Compound & Symmetry & Theory & Remark & Result & measured \\
\hline
CoI6 & P42/n, tetragonal & r²SCAN+U & - & density 3.32 g/cm³ & - \\
Co2LiF6 & P312, trigonal & r²SCAN+U & - & volume 10.4 Å³ per atom & - \\
Mo2Cr2N5 & I4/mmm, tetragonal & r2SCAN & - & density 6.72 g/cm³; cohesive energy 5.27 eV/atom; states at Fermi level 0.22 per eV per atom & - \\
BeSi2P2 & I41/amd, tetragonal & r2SCAN & - & theoretical least direct gap 0.88 eV & - \\
Li2NiCoO4 & P-1 & r2SCAN & - & density 5.04 g/cm³; energy above competing phases 76 meV/atom; cohesive energy 4.57 eV/atom; states at Fermi level 0.03 per eV per atom & - \\
CuSi2P3 & P31, trigonal & r2SCAN & - & volume 17.8 Å³ per atom & - \\
FeThLiH5 & Imm2, orthorhombic & HSE06 with spin-orbit coupling & - & theoretical band gap 0.91 eV & - \\
L12 InPt3 & Pm-3m, cubic & r2SCAN & - & shear modulus 67.3 GPa; Young's modulus 183 GPa & - \\
CoNiSe2 & Cm, monoclinic & r2SCAN & - & formation energy -0.21 eV per atom & - \\
Ba2ZnWO6 & R-3m & r2SCAN & - & net magnetic moment 0.00 μB per atom & - \\
PdCo2MnN & P42/mmc, tetragonal & r2SCAN & - & volume 11.4 Å³ per atom & - \\
Ca2PaSi6 & R3m & r2SCAN & the magnetic order is undecided & largest atomic moment 0.51 μB; magnetisation 0.00 T; size of the spin polarisation at Fermi level 0.0 %; lead of parallel spins over the best other order -1 meV per magnetic atom & - \\
MoV2 & Fmmm, orthorhombic & r2SCAN & - & formation energy -0.07 eV per atom & - \\
NaAuF4 & I4/mcm & G0W0@r²SCAN (with r²SCAN's spin-orbit coupling added) & - & theoretical least direct gap by G0W0 with spin-orbit coupling 6.28 eV; theoretical excess of the least direct gap over the band gap by G0W0 with spin-orbit coupling 0.00 eV & - \\
FeK2Br4 & P-1, triclinic & r²SCAN+U+rVV10 & - & largest atomic moment 3.53 μB; magnetisation 0.00 T; lead of parallel spins over the best other order -1 meV per magnetic atom & - \\
CoPO4 & Pnma, orthorhombic & r²SCAN+U & - & largest atomic moment 2.98 μB; magnetisation 0.00 T; lead of parallel spins over the best other order -32 meV per magnetic atom & ordered moment = 3.1 μB (for Co, neutron powder diffraction) \\
LiSbS2 & C2/c & r2SCAN & - & volume 21.6 Å³ per atom & - \\
CuMnAs & Pnma, orthorhombic & HSE06 & - & theoretical least direct gap 0.62 eV & - \\
Ga2Sr & P6/mmm, hexagonal & r2SCAN & - & shear modulus 37 GPa; Young's modulus 88 GPa & - \\
Be8Ni & I4/mmm, tetragonal & r2SCAN & - & formation energy -0.11 eV per atom & - \\
Mg3NF3 & Pm-3m, cubic & PBE & - & net magnetic moment 0.00 μB per atom & - \\
(PBrCl2)(PCl3)2(PBr5) & P1 & r²SCAN+D4 & - & formation energy -0.63 eV per atom & - \\
HoOsB2 & Pnma & PBE & - & shear modulus 130 GPa; Young's modulus 324 GPa & - \\
RbBrCl2 & Cccm, orthorhombic & HSE06 & - & theoretical least direct gap 2.81 eV & - \\